Calculated properties

SiWO5 [I4mm] | DFT-PBE (remark: without LO-TO splitting) | highest optical phonon frequency at Γ: 1062 cm-1
Pb4C3Ge [P-4m2], under biaxial strain of +1.5% in the (001) plane | PET-OMAD-S (machine-learned potential) | E(ε) − E(0): 2.773 meV/atom | ⟨σ∥⟩ (tension positive): 1.383 GPa
Ga3AlN4 [Cm], uniaxial strain ε = +1.2% along [001] | HSE06@PBE | calculated bandgap energy: 3.66 eV [expt.: Ga3AlN4 (alloy, P63mc): band gap 3.95 eV (film, 106 nm, 300 K, spectroscopic ellipsometry)]
wolframite-type NiWO4, under biaxial strain of -0.75% in the (001) plane | DFT-r2SCAN | unit-cell edge length a: 4.552 Å | b: 5.621 Å | lattice constant c: 4.947 Å | density: 8.042 g cm⁻³ | mean nearest-neighbour (NN) spacing: 1.883 Å | minimum distance from Ni to its nearest neighbors: 2.032 Å [expt.: NiWO4 (P2/c): a = 4.599, b = 5.664, c = 4.91 Å (powder X-ray diffraction, on the paper's own axes)]